First-principles data

## Mg4ZnTe5 (I-4)
r²SCAN+rVV10 results
mean atomic volume: 32.3 Å^3/atom

## CsGeI3 (Cmc2_1)
r²SCAN+rVV10 results
mean atomic volume: 42.0 Å^3/atom
measured: CsGeI3 (R3m): volume = 42.79 Å³/atom (293 K, diffraction)